DFT results

According to r2SCAN+U, CrPaSb2O8 (Cmmm) has a V_zz(Cr) of -0.61 ×10²¹ V/m², a Cr-site field-gradient asymmetry parameter of 0.17, a magnitude of e²qQ/h at the Cr site of 2.20 MHz, a highest nuclear quadrupole resonance frequency of chromium of 1.10 MHz, a V_zz(Sb) of -4.87 ×10²¹ V/m² and a Sb-site field-gradient asymmetry parameter of 0.77.

According to r²SCAN, KSrScSi2O7 (P21/c, No. 14) has a volume per atom of 13.1 Å^3/atom. As measured, it has a volume of 13.09 Å³/atom (diffraction).